First-principles data

Calculations on CuO4Sn2Zn [P4mm] (pressurized to 2 GPa) with r2SCAN+D3(BJ) yield a unit-cell parameter a of 3.792 angstrom, a c-axis lattice parameter of 7.567 angstrom, a crystal density of 6.569 g cm⁻³ and a mean nearest-neighbour (NN) spacing of 2.029 angstrom.

Calculations on IrLi [P-6m2] (+4.5% [0001]/[11-20] shear strain) with LDA (VWN) yield a density of states N(E) averaged over approximately E_F ± 0.2 eV of 0.630 states/eV per atom.

Calculations on Ge2HfO6Sn [P4/mmm] with MACE-MPA-0 (machine-learned potential) yield a frequency of the lowest Γ-point optical mode (negative values denote imaginary frequencies) of -240.5 cm-1.

With PET-OMat-S (machine-learned potential), we obtain for Al4P3As [Amm2] (-2.4% biaxial strain in the (001) plane) (remark: without LO-TO splitting) a highest phonon wavenumber at q = 0 (without LO–TO splitting) of 432 cm-1.

Experimentally, PbSe (Fm-3m) has a volume of 28.45 Å³/atom (120 K, diffraction). Calculations on rock salt lead(II) selenide [Fm-3m] with vdW-DF2 yield a mean atomic volume of 33.6 Å³ per atom.

Calculations on ordered GaP0.5As0.5 [Cm] ((010) plane strained biaxially by +3.6%, remaining dimensions unchanged) with PBEsol yield a strain energy of 27.98 meV/atom and an average in-plane stress (σ_xx + σ_yy)/2 (tensile > 0) of 5.496 GPa.

Calculations on ordered Sc0.5In0.5N [R-3m] (+1% biaxial strain parallel to (11-20)) with PET-OMat-S (machine-learned potential) (remark: without LO-TO splitting) yield a highest phonon wavenumber at q = 0 (without LO–TO splitting) of 540 cm-1.

With GLLB-SC, we obtain for B2In2N3P [Pmm2] (pressurized to 2 GPa) a theoretical electronic band gap of 0.90 eV.

Calculations on AlC2InTi4 [P-6m2] with MACE-MPA-0 (machine-learned potential) yield a compression modulus of 140 GPa.

With PBE, we obtain for Co2Al13Sn [Amm2] a heat of formation of 0.03 eV/atom.

With PBEsol+D3(BJ), we obtain for C3PbSi2 [Imm2] ([010] axis strained uniaxially by +0.8%) a mean atomic volume of 12.4 Å³ per atom.

With PBE, we obtain for Ga2BC2 [I4/mmm] a crystal density of 5.139 g cm⁻³, a unit-cell parameter a of 3.318 angstrom and an average Ga-site bond length (5 nearest neighbors) of 2.299 angstrom.

Calculations on CMg3Te [Pm-3m] ((001) plane strained biaxially by +1.6%, remaining dimensions unchanged) with PBEsol+D3(BJ) yield a strain energy of 5.136 meV/atom and an average in-plane stress (σ_xx + σ_yy)/2 (tensile > 0) of 2.823 GPa.

In the lab, CdF2 (Fm-3m) shows a smallest direct gap of 8.7 eV. Calculations on cadmium(II) fluoride [P3121] with HSE06@PBE yield a theoretical E_g^dir of 4.310 eV.

With GW (G0W0@PBE), we obtain for ordered Si0.375Ge0.625 [Cm] a theoretical electronic band gap of 0.72 eV.

Calculations on PdAg3 [Cmmm] with revPBE yield a mean atomic volume of 17.8 Å³ per atom.

With PBEsol, we obtain for B3PSb2 [P3m1] (-1% biaxial strain parallel to (0001)) a conduction-band effective mass of 0.33 m0.

Calculations on a two-dimensional crystal of As2S2Se (biaxial in-plane strain ε = +2%) with HSE06 yield an ionization potential of 6.45 eV.

Calculations on CrN2Zr [P-6m2] with PET-OMat-S (machine-learned potential) yield a stiffness matrix element C44 of 24.64 GPa and a polycrystalline Poisson's ratio ν (Hill average) of 0.344.

Calculations on rhombohedral Bi [R-3m] (+1.5% biaxial strain in the (0001) plane, other dimensions held) with PBEsol yield a strain energy of 4.555 meV/atom and an average in-plane stress (σ_xx + σ_yy)/2 (tensile > 0) of 1.528 GPa.

Calculations on silver(I) selenide [I4/mmm] with PBE yield a frequency of the lowest Γ-point optical mode (negative values denote imaginary frequencies) of 42.91 cm-1.

Calculations on O4TaW [P-421m] ([100] axis strained uniaxially by +1.5%) with PBE yield a density of states N(E) averaged over approximately E_F ± 0.4 eV of 0.365 states/eV per atom.

Calculations on EuSb2Si [P3m1] with SevenNet-l3i5 (machine-learned potential) (remark: doubtful: it relaxed to a cell whose proportions differ from the given one's by over 8%) yield a frequency of the lowest Γ-point optical mode (negative values denote imaginary frequencies) of 28.24 cm-1.

Experimentally, unstrained Cu2ZnSnSe4 (I-42m) has a volume of 22.93 Å³/atom (diffraction). Calculations on CZTSe [I-42m] ([001] axis strained uniaxially by -3%) with PET-OMat-S (machine-learned potential) yield a mean atomic volume of 23.7 Å³ per atom.